DFT results

ordered AlSb0.5As0.5 (I-42d, tetragonal)
functional: r2SCAN+rVV10
calculated band gap: 1.51 eV

Cu2S (Cmcm, orthorhombic)
functional: r2SCAN
bulk modulus: 58 GPa

CsCl-type RuAl
functional: PBEsol
volume per atom: 13.2 A^3/atom
experiment: volume 13.39 Å³/atom (diffraction)

MoPoO5 (P-1)
functional: HSE06
calculated minimum direct band gap: 3.85 eV
calculated E_g^SOC: 3.31 eV

MgAu2SnO4 (C2/c, monoclinic)
functional: HSE06
calculated band gap: 1.39 eV

(001)-oriented ScTaAl2 surface (P4/mmm, tetragonal)
functional: r2SCAN
surface energy: 2.07 J/m²

BaCu2SnSeS3 (Ama2, orthorhombic)
functional: r2SCAN
rigidity modulus: 26 GPa
Young's modulus: 65 GPa

Li3Fe5O8 (P2_1/m, monoclinic)
functional: r2SCAN+U
remark: the magnetic order is undecided
maximum local magnetic moment: 3.99 μ_B
magnetisation μ_0M: 1.15 T
ferromagnetic stabilization energy relative to the lowest competing magnetic order: -26 meV per magnetic atom

Sr5EuYAl(BO3)6 (P1, triclinic)
functional: HSE06
calculated band gap: 3.24 eV

Sr4MnO6 (R-3c)
functional: PBEsol
volume per atom: 14.1 A^3/atom

(100)-oriented beta-Ga2O3 surface (C2/m, monoclinic)
functional: the study of adsorption in HSE06+D4 (starting from r2SCAN's structures)
adsorption energy E_ads of H2O calculated using HSE06 with the D4 dispersion correction: -0.65 eV
adsorption energy E_ads of NH3 calculated using HSE06 with the D4 dispersion correction: -0.88 eV
HSE06-D4 relative adsorption energy ΔΔE_ads(H2O − NH3): 0.23 eV

double perovskite Y2NiMnO6
functional: r2SCAN+U
calculated minimum direct band gap: 2.35 eV

BaPd5 (Pnma)
functional: r2SCAN
mean surface energy of the equilibrium morphology: 1.07 J/m²
relative area of the most exposed facet family in the Wulff construction: 31 %
degree of flatness of the equilibrium particle shape: 1.03
Wulff shape elongation: 1.22
sphericity of the Wulff shape: 0.95
formation energy of a 5-nanometer particle: -0.107 eV/atom

Ca6(BrO)2(O2)5 (P-1)
functional: r2SCAN+rVV10
density ρ: 3.44 g/cm3
ΔE vs. competing phases: 23 meV/atom
cohesive energy: 4.51 eV/atom

CsTi15AlSn4Bi4 (P-6m2, hexagonal)
functional: a learned potential, on a structure that the potential relaxed and DFT didn't
MLIP-relaxed volume (no DFT relaxation): 21.78 A^3/atom
energy of formation ΔE_f from a machine-learned interatomic potential at the geometry optimized with that potential rather than DFT: -0.315 eV/atom
ML-potential decomposition energy (negative if stable, structure relaxed by the potential and not by DFT): 47 meV/atom

Cd3Te2Se (Cc), interstitial Cu
functional: r2SCAN+rVV10
remark: in a cell of 12 atoms, may include the filling of a band
Cu binding energy (one added atom): -2.04 eV

Y8Ir (P-3m1, trigonal)
functional: r2SCAN
density ρ: 5.18 g/cm3
ΔE vs. competing phases: 129 meV/atom
cohesive energy: 4.60 eV/atom
total DOS at the Fermi energy: 0.79 per eV per atom

PbO2 (P-3m1, trigonal)
functional: HSE06 with spin-orbit coupling
calculated band gap: 1.62 eV
experiment: PbO2 (β, P42/mnm): optical gap 1.7 eV

ZrCuGe (I4/mmm, tetragonal)
functional: r2SCAN
volume per atom: 16.3 A^3/atom

C54 TiSi2 (Fddd, orthorhombic)
functional: PBEsol
formation energy per atom: -0.67 eV/atom
experiment: formation enthalpy -42.9 kcal/mol (298 K)

ε-Cu15Si4
functional: r2SCAN
formation energy per atom: -0.08 eV/atom

KNi2P4 (I4/mmm), (321) surface, no spin
functional: r2SCAN
surface energy: 0.66 J/m²

Cs2Zr6Te9 (P-62m, hexagonal)
functional: rev-vdW-DF2
magnetic moment: 0.00 μ_B/atom

Ag6CuMn5F36 (P-1, triclinic)
functional: r2SCAN+U
bulk modulus: 33 GPa